DFT results

compound; symmetry; method; volume [Å³/atom]; measured
CdI2-type GeI2; P-3m1, no. 164; LDA; 33.0; GeI2 (P-6m2): volume 32.94 Å³/atom (diffraction)